{"compound": "monoclinic PtCu5", "space_group": "P2/m", "method": "EAM (force field)", "Hill-averaged shear modulus GH [GPa]": 52.89, "isotropic Young's modulus in the Voigt–Reuss–Hill (VRH) scheme [GPa]": 140.9}
{"compound": "Pt6TiSi2", "space_group": "P-6", "method": "PET-OMat-S (machine-learned potential)", "Hill-averaged shear modulus GH [GPa]": 43.12, "isotropic Young's modulus in the Voigt–Reuss–Hill (VRH) scheme [GPa]": 120.7, "c11 [GPa]": 262.0, "c12 [GPa]": 199.7, "c13 [GPa]": 178.5, "c33 [GPa]": 209.6}
{"compound": "Zn3HgSTe3", "space_group": "Pmm2", "method": "DFT-LDA", "Hill-averaged shear modulus GH [GPa]": 23.88, "isotropic Young's modulus in the Voigt–Reuss–Hill (VRH) scheme [GPa]": 62.95}
{"compound": "trigonal GaAlAsSb", "space_group": "P3m1", "method": "PET-MAD-S 1.6 (machine-learned potential)", "Hill-averaged shear modulus GH [GPa]": 32.47, "isotropic Young's modulus in the Voigt–Reuss–Hill (VRH) scheme [GPa]": 81.68, "c11 [GPa]": 99.46, "c12 [GPa]": 36.16, "c13 [GPa]": 27.17, "c33 [GPa]": 127.1}
{"compound": "HfZrRe2Si2", "space_group": "Amm2", "method": "PET-OMAD-S (machine-learned potential)", "Hill-averaged shear modulus GH [GPa]": 129.0, "isotropic Young's modulus in the Voigt–Reuss–Hill (VRH) scheme [GPa]": 321.4}
{"compound": "Al2AsSb", "space_group": "P-4m2", "method": "PET-MAD-S 1.6 (machine-learned potential)", "Hill-averaged shear modulus GH [GPa]": 22.83, "isotropic Young's modulus in the Voigt–Reuss–Hill (VRH) scheme [GPa]": 61.01, "c11 [GPa]": 97.98, "c12 [GPa]": 80.25, "c13 [GPa]": 46.57, "c33 [GPa]": 60.89}
{"compound": "tetragonal Ba2Te3", "space_group": "I41md", "method": "DFT (PBE)", "Hill-averaged shear modulus GH [GPa]": 9.15, "isotropic Young's modulus in the Voigt–Reuss–Hill (VRH) scheme [GPa]": 24.39, "c11 [GPa]": 47.08, "c12 [GPa]": 3.57, "c13 [GPa]": 17.67, "c33 [GPa]": 50.99}
{"compound": "cubic LiAg2Cd", "space_group": "Fm-3m", "method": "MACE-MPA-0 (machine-learned potential)", "Hill-averaged shear modulus GH [GPa]": 10.62, "isotropic Young's modulus in the Voigt–Reuss–Hill (VRH) scheme [GPa]": 29.75, "c11 [GPa]": 50.74, "c12 [GPa]": 49.55, "c44 [GPa]": 32.59, "polycrystalline Poisson's ratio ν (Hill average)": 0.401}
{"compound": "InScAl2S6", "space_group": "Cm", "method": "MACE-MPA-0+D3(BJ) (machine-learned potential)", "Hill-averaged shear modulus GH [GPa]": 25.44, "isotropic Young's modulus in the Voigt–Reuss–Hill (VRH) scheme [GPa]": 67.04, "polycrystalline Poisson's ratio ν (Hill average)": 0.317, "polycrystalline P-wave velocity [km/s]": 5.366, "transverse sound velocity vt of the polycrystalline aggregate [km/s]": 2.775, "elastic Debye temperature θD [K]": 338.4}
{"compound": "wurtzite ZnSe", "space_group": "P63mc", "method": "PET-OMat-S+D3(BJ) (machine-learned potential)", "Hill-averaged shear modulus GH [GPa]": 27.22, "isotropic Young's modulus in the Voigt–Reuss–Hill (VRH) scheme [GPa]": 71.26, "energy relative to zinc blende [meV per atom]": 3.22, "polycrystalline Poisson's ratio ν (Hill average)": 0.309, "polycrystalline P-wave velocity [km/s]": 4.318, "transverse sound velocity vt of the polycrystalline aggregate [km/s]": 2.270, "experiment": "ZnSe (F-43m): shear modulus = 29 GPa (polycrystal, 298 K), Poisson's ratio = 0.28 (polycrystal, CVD), longitudinal speed of sound = 4.27 km/s (298 K), transverse speed of sound = 2.46 km/s; ZnSe (cubic, F-43m): Young's modulus = 67.2 GPa"}
{"compound": "trigonal SnSi5Ge6", "space_group": "P3m1", "method": "GFN1-xTB (tight binding)", "Hill-averaged shear modulus GH [GPa]": 33.31, "isotropic Young's modulus in the Voigt–Reuss–Hill (VRH) scheme [GPa]": 86.61, "c11 [GPa]": 119.5, "c12 [GPa]": 49.91, "c13 [GPa]": 44.13, "c33 [GPa]": 134.3}
{"compound": "orthorhombic RuCo3Si8", "space_group": "Cmmm", "method": "PET-OMat-S (machine-learned potential)", "Hill-averaged shear modulus GH [GPa]": 56.93, "isotropic Young's modulus in the Voigt–Reuss–Hill (VRH) scheme [GPa]": 153.3}
{"compound": "cubic MnAg", "space_group": "Pm-3m", "method": "SevenNet-0 (machine-learned potential)", "remark": "not the ground state", "Hill-averaged shear modulus GH [GPa]": 16.42, "isotropic Young's modulus in the Voigt–Reuss–Hill (VRH) scheme [GPa]": 47.08, "c11 [GPa]": 122.4, "c12 [GPa]": 115.1, "c44 [GPa]": 38.87, "polycrystalline Poisson's ratio ν (Hill average)": 0.433}
{"compound": "trigonal Ga5Al5C6N2", "space_group": "P3m1", "method": "PET-OMat-S (machine-learned potential)", "Hill-averaged shear modulus GH [GPa]": 97.50, "isotropic Young's modulus in the Voigt–Reuss–Hill (VRH) scheme [GPa]": 238.9, "c11 [GPa]": 299.2, "c12 [GPa]": 102.3, "c13 [GPa]": 62.27, "c33 [GPa]": 261.4}
{"compound": "monoclinic Tl2LaLuS4", "space_group": "C2/m", "method": "MACE-MPA-0 (machine-learned potential)", "Hill-averaged shear modulus GH [GPa]": 21.58, "isotropic Young's modulus in the Voigt–Reuss–Hill (VRH) scheme [GPa]": 53.20, "polycrystalline Poisson's ratio ν (Hill average)": 0.233, "polycrystalline P-wave velocity [km/s]": 3.125, "transverse sound velocity vt of the polycrystalline aggregate [km/s]": 1.844, "elastic Debye temperature θD [K]": 200.7}
{"compound": "trigonal HfTaAlC", "space_group": "P-3m1", "method": "PET-OMat-S (machine-learned potential)", "Hill-averaged shear modulus GH [GPa]": 103.7, "isotropic Young's modulus in the Voigt–Reuss–Hill (VRH) scheme [GPa]": 254.4, "c11 [GPa]": 286.9, "c12 [GPa]": 79.46, "c13 [GPa]": 96.66, "c33 [GPa]": 275.3}
{"compound": "SrMgTi2O6", "space_group": "Fm-3m", "method": "DFT (PBEsol)", "Hill-averaged shear modulus GH [GPa]": 106.4, "isotropic Young's modulus in the Voigt–Reuss–Hill (VRH) scheme [GPa]": 269.0, "c11 [GPa]": 356.9, "c12 [GPa]": 106.8, "c44 [GPa]": 95.50}
{"compound": "Mn2ZrTiO6", "space_group": "R3", "method": "SevenNet-0 (machine-learned potential)", "remark": "not the ground state", "Hill-averaged shear modulus GH [GPa]": 42.93, "isotropic Young's modulus in the Voigt–Reuss–Hill (VRH) scheme [GPa]": 116.3, "c11 [GPa]": 213.7, "c12 [GPa]": 126.0, "c13 [GPa]": 89.54, "c33 [GPa]": 178.6}
{"compound": "zinc-blende InP", "space_group": "F-43m", "method": "Vashishta (force field)", "Hill-averaged shear modulus GH [GPa]": 30.30, "isotropic Young's modulus in the Voigt–Reuss–Hill (VRH) scheme [GPa]": 79.76, "relative energy vs. the wurtzite polymorph [meV per atom]": -3.97, "experiment": "shear modulus = 33 GPa, Young's modulus = 92 GPa (zincblende, single crystal, 300 K, any direction within (111) plane, derived from measured elastic constants, ultrasound velocity)"}
{"compound": "rhombohedral ordered ZnS0.5Se0.5", "space_group": "R3m", "method": "Stillinger-Weber (force field)", "Hill-averaged shear modulus GH [GPa]": 34.28, "isotropic Young's modulus in the Voigt–Reuss–Hill (VRH) scheme [GPa]": 90.48, "energy difference ΔE with respect to the P3m1 phase [meV per atom]": 0.00}
{"compound": "rhombohedral Zr2Ti2VN5", "space_group": "R-3m", "method": "SevenNet-0 (machine-learned potential)", "Hill-averaged shear modulus GH [GPa]": 95.31, "isotropic Young's modulus in the Voigt–Reuss–Hill (VRH) scheme [GPa]": 250.4, "c11 [GPa]": 334.9, "c12 [GPa]": 152.5, "c13 [GPa]": 178.9, "c33 [GPa]": 327.8}
{"compound": "hexagonal ordered Si0.5Ge0.5", "space_group": "P-6m2", "method": "GFN1-xTB (tight binding)", "Hill-averaged shear modulus GH [GPa]": 37.37, "isotropic Young's modulus in the Voigt–Reuss–Hill (VRH) scheme [GPa]": 96.27, "c11 [GPa]": 133.4, "c12 [GPa]": 51.91, "c13 [GPa]": 40.84, "c33 [GPa]": 147.9}
{"compound": "diamond cubic Si", "space_group": "Fd-3m", "method": "GFN1-xTB (tight binding)", "Hill-averaged shear modulus GH [GPa]": 47.11, "isotropic Young's modulus in the Voigt–Reuss–Hill (VRH) scheme [GPa]": 119.1, "c11 [GPa]": 129.4, "c12 [GPa]": 61.31, "c44 [GPa]": 58.54, "experiment": "shear modulus = 66.2 GPa, Young's modulus = 165 GPa (single crystal, whisker), C11 = 165.7 GPa (diamond cubic, single crystal, 300 K, picosecond acoustics phonon imaging), C12 = 65.2 GPa (single crystal, 300 K), C44 = 79.62 GPa (diamond, 298 K, p-type, 410 ohm cm, ultrasound)"}
{"compound": "hexagonal Y2ScAlO6", "space_group": "P-6m2", "method": "MACE-MPA-0 (machine-learned potential)", "Hill-averaged shear modulus GH [GPa]": 65.63, "isotropic Young's modulus in the Voigt–Reuss–Hill (VRH) scheme [GPa]": 171.8, "c11 [GPa]": 213.2, "c12 [GPa]": 112.7, "c13 [GPa]": 117.4, "c33 [GPa]": 227.1}
{"compound": "cubic ordered HgTe0.75Se0.25", "space_group": "P-43m", "system": "at the lattice parameters of Cd4Te3Se", "method": "DFT-LDA", "remark": "doubtful: the k-mesh, or the interpolation on it, may be too coarse", "Hill-averaged shear modulus GH [GPa]": 10.68, "isotropic Young's modulus in the Voigt–Reuss–Hill (VRH) scheme [GPa]": 30.07, "c11 [GPa]": 61.92, "c12 [GPa]": 50.45, "c44 [GPa]": 16.18, "polycrystalline Poisson's ratio ν (Hill average)": 0.408}
{"compound": "cubic Nb", "space_group": "Im-3m", "method": "GFN1-xTB (tight binding)", "Hill-averaged shear modulus GH [GPa]": 33.68, "isotropic Young's modulus in the Voigt–Reuss–Hill (VRH) scheme [GPa]": 90.96, "c11 [GPa]": 142.1, "c12 [GPa]": 80.98, "c44 [GPa]": 35.95, "experiment": "shear modulus = 38 GPa (annealed), Young's modulus = 105 GPa (293 K, isotropic aggregate), C11 = 246.5 GPa (bcc), C12 = 134 GPa (single crystal, 300 K), C44 = 28.7 GPa (single crystal, 300 K)"}
{"compound": "Ga3Al3P5As", "space_group": "Pmm2", "method": "PET-MAD-S 1.6 (machine-learned potential)", "Hill-averaged shear modulus GH [GPa]": 46.61, "isotropic Young's modulus in the Voigt–Reuss–Hill (VRH) scheme [GPa]": 116.2, "polycrystalline Poisson's ratio ν (Hill average)": 0.246, "Vickers hardness (empirical model) [GPa]": 7.038, "polycrystalline P-wave velocity [km/s]": 6.324, "transverse sound velocity vt of the polycrystalline aggregate [km/s]": 3.669}
{"compound": "tetragonal ordered Ga0.5Al0.5Sb", "space_group": "P-4m2", "method": "DFT (PBEsol)", "Hill-averaged shear modulus GH [GPa]": 30.12, "isotropic Young's modulus in the Voigt–Reuss–Hill (VRH) scheme [GPa]": 75.96, "c11 [GPa]": 98.74, "c12 [GPa]": 21.49, "c13 [GPa]": 38.94}
{"compound": "Ge2SSe", "space_group": "R-3m", "method": "PET-OMAD-S (machine-learned potential)", "Hill-averaged shear modulus GH [GPa]": 35.04, "isotropic Young's modulus in the Voigt–Reuss–Hill (VRH) scheme [GPa]": 89.29, "c11 [GPa]": 110.7, "c12 [GPa]": 33.73, "c13 [GPa]": 53.14, "c33 [GPa]": 91.08}
{"compound": "monoclinic BeHgZn2Te4", "space_group": "Pm", "method": "MACE-MPA-0 (machine-learned potential)", "Hill-averaged shear modulus GH [GPa]": 20.48, "isotropic Young's modulus in the Voigt–Reuss–Hill (VRH) scheme [GPa]": 53.65, "polycrystalline Poisson's ratio ν (Hill average)": 0.310, "polycrystalline P-wave velocity [km/s]": 3.528, "transverse sound velocity vt of the polycrystalline aggregate [km/s]": 1.853, "elastic Debye temperature θD [K]": 199.4}
{"compound": "tetragonal LaNaTi2O6", "space_group": "P4/mmm", "method": "DFT (PBE)", "Hill-averaged shear modulus GH [GPa]": 92.57, "isotropic Young's modulus in the Voigt–Reuss–Hill (VRH) scheme [GPa]": 236.7, "c11 [GPa]": 316.9, "c12 [GPa]": 88.85, "c13 [GPa]": 121.0}
{"compound": "cubic Ti4C3N", "space_group": "Pm-3m", "method": "PET-OMAD-S (machine-learned potential)", "Hill-averaged shear modulus GH [GPa]": 167.4, "isotropic Young's modulus in the Voigt–Reuss–Hill (VRH) scheme [GPa]": 414.1, "c11 [GPa]": 544.1, "c12 [GPa]": 121.6, "c44 [GPa]": 143.2, "polycrystalline Poisson's ratio ν (Hill average)": 0.237}